Calculated properties

Mg9Eu4Sm7Ni4 (Cmmm); PBE+U; mean atomic volume: 26.5 Å³ per atom
hexagonal BiPd (P6_3/mmc); r2SCAN; mean atomic volume: 22.7 Å³ per atom; vs observed: volume 22.04 Å³/atom (diffraction)
tetragonal BaCaVO4 (I4mm), +3% biaxial strain in the (100) plane; PBEsol; mean atomic volume: 13.8 Å³ per atom
rhombohedral Ga5AlAs6 (R3), +1.2% biaxial strain in the (0001) plane; PBE; mean atomic volume: 24.4 Å³ per atom
trigonal CdZnSe2 (P3m1); PBEsol; mean atomic volume: 25.2 Å³ per atom
In2PN (P3m1), at 3 GPa; PBE; mean atomic volume: 20.2 Å³ per atom
orthorhombic Si3C2 (Imm2), at 10 GPa; PBE; mean atomic volume: 11.3 Å³ per atom
orthorhombic TiMoSi2 (Pmm2), +1.5% biaxial strain in the (001) plane; MACE-MPA-0 (machine-learned potential) (remark: doubtful: it relaxed to a cell whose proportions differ from the given one's by over 8%); mean atomic volume: 14.4 Å³ per atom
trigonal HfSSe (P3m1), -0.5% biaxial strain in the (0001) plane; PBE+D3(BJ); mean atomic volume: 22.7 Å³ per atom
RuMo2Si6 (P-3m1), at 1.5 GPa; MACE-MPA-0 (machine-learned potential); mean atomic volume: 14.7 Å³ per atom
tetragonal Ba2ZrSnO6 (P4/mmm), +1.2% biaxial strain in the (001) plane; rigid-ion Morse (force field); mean atomic volume: 14.7 Å³ per atom
monoclinic PtCo3Ge2Si2 (Pm), at 6 GPa; LDA; mean atomic volume: 12.4 Å³ per atom